DFT results

Calculations on InY2 in P63/mmc with hybrid DFT (HSE06) (remark: without LO-TO splitting) yield a highest zone-center phonon of 170 cm-1. Calculations on ZrAuIn2 in P4/mmm with DFT (r2SCAN) (remark: without LO-TO splitting) yield a highest zone-center phonon of 199 cm-1. Calculations on GaS in R-3m with PBEsol+D3(BJ) (remark: without LO-TO splitting) yield a highest zone-center phonon of 378 cm-1. In the lab, GaS (3R rhombohedral R-3m) shows a highest zone-centre phonon of 362 cm⁻¹ (film, Raman). With DFT (LDA), we obtain for WCsBr6 in R-3m (+1.5% biaxial strain in the (0001) plane) (remark: without LO-TO splitting) a highest zone-center phonon of 244 cm-1. With PET-OMat-S (machine-learned potential), we obtain for ZnBaGe in P-6m2 (remark: without LO-TO splitting) a highest zone-center phonon of 181 cm-1. With PET-MAD-S 1.6 (machine-learned potential), we obtain for CuRuSr2Si2 in P-4m2 (remark: without LO-TO splitting) a highest zone-center phonon of 347 cm-1. With DFT-PBEsol, we obtain for SnPbSSe in R3m (at 2 GPa) (remark: without LO-TO splitting) a highest zone-center phonon of 233 cm-1. With hybrid DFT (HSE06), we obtain for AgTeF6 in Fm-3m (+0.8% biaxial strain in the (111) plane) (remark: without LO-TO splitting) a highest zone-center phonon of 495 cm-1. Calculations on FeSi-type AlPt with hybrid DFT (HSE06) (remark: without LO-TO splitting) yield a highest zone-center phonon of 347 cm-1. Calculations on AlZn2Mn3 in Cmmm with hybrid DFT (HSE06) (remark: without LO-TO splitting) yield a highest zone-center phonon of 286 cm-1. Calculations on CsCl-type CoSi (+4.5% shear strain between [001] and [110]) with hybrid DFT (HSE06) (remark: without LO-TO splitting) yield a highest zone-center phonon of 328 cm-1. In the lab, unstrained CoSi (B20 cubic, P213) shows a highest zone-centre phonon of 423.4 cm⁻¹ (single crystal, 40 K, inelastic neutron scattering). With MACE-MPA-0 (machine-learned potential), we obtain for Al in P6/mmm (remark: without LO-TO splitting) a highest zone-center phonon of 308 cm-1. Calculations on CaAu2Ga3 in P6/mmm with PET-MAD-S 1.6 (machine-learned potential) (remark: without LO-TO splitting) yield a highest zone-center phonon of 211 cm-1. With CHGNet 0.3.0 (machine-learned potential), we obtain for TaHfSi2O7 in C2 (remark: without LO-TO splitting) a highest zone-center phonon of 1055 cm-1. Calculations on Pt3Ti5 in Cmmm with DFT-PBEsol (remark: without LO-TO splitting) yield a highest zone-center phonon of 294 cm-1. With DFT-PBEsol, we obtain for AlBN2 in Pmn21 (at 12 GPa) (remark: without LO-TO splitting) a highest zone-center phonon of 1036 cm-1. Calculations on Cr4NbTi in F-43m with MACE-MPA-0 (machine-learned potential) (remark: without LO-TO splitting) yield a highest zone-center phonon of 313 cm-1. Calculations on CdAg2GeSe3Te in Cm (+0.8% biaxial strain in the (010) plane) with DFT-PBEsol (remark: without LO-TO splitting) yield a highest zone-center phonon of 252 cm-1. Calculations on In2SSeTe in P21/m with r2SCAN+D3(BJ) (remark: without LO-TO splitting) yield a highest zone-center phonon of 276 cm-1. With DFT (r2SCAN), we obtain for Al3AsSb2 in Imm2 (at 1.5 GPa) (remark: without LO-TO splitting) a highest zone-center phonon of 357 cm-1. Calculations on W2Pd2TiHf in Imm2 with DFT (r2SCAN) (remark: without LO-TO splitting) yield a highest zone-center phonon of 292 cm-1. Calculations on SnCuIr2 in Fm-3m with PET-OMat-S (machine-learned potential) (remark: without LO-TO splitting) yield a highest zone-center phonon of 192 cm-1. With DFT-PBEsol, we obtain for W4La2SiGe3C2 in I4mm (-0.8% uniaxial strain along [110]) (remark: without LO-TO splitting) a highest zone-center phonon of 772 cm-1. With DFT-PBEsol, we obtain for MgLaCuP2 in P3m1 (-1.6% biaxial strain in the (11-20) plane) (remark: without LO-TO splitting) a highest zone-center phonon of 390 cm-1. With DFT (r2SCAN), we obtain for Gd2BaO3 in P-3m1 (remark: not the ground state; without LO-TO splitting) a highest zone-center phonon of 353 cm-1. With PBEsol+D3(BJ), we obtain for Rb4HCl2Br in P2/m (+1% uniaxial strain along [100]) (remark: without LO-TO splitting) a highest zone-center phonon of 478 cm-1. Calculations on ordered Sr0.25Ca0.75S in P4/mmm with DFT (LDA) (remark: without LO-TO splitting) yield a highest zone-center phonon of 293 cm-1. With DFT-PBEsol, we obtain for LaLiTe2 in R-3m (remark: without LO-TO splitting) a highest zone-center phonon of 202 cm-1. Calculations on Sn2VTa in I4mm (at 1 GPa) with DFT (r2SCAN) (remark: without LO-TO splitting) yield a highest zone-center phonon of 226 cm-1. With DFT (r2SCAN), we obtain for MnK2I5Br in I4mm (remark: without LO-TO splitting) a highest zone-center phonon of 244 cm-1. With DFT-PBEsol, we obtain for MgSiSe3 in R-3 (remark: without LO-TO splitting) a highest zone-center phonon of 392 cm-1. With PET-MAD-S 1.6 (machine-learned potential), we obtain for SnPt2MgSr in I-4m2 (remark: without LO-TO splitting) a highest zone-center phonon of 257 cm-1.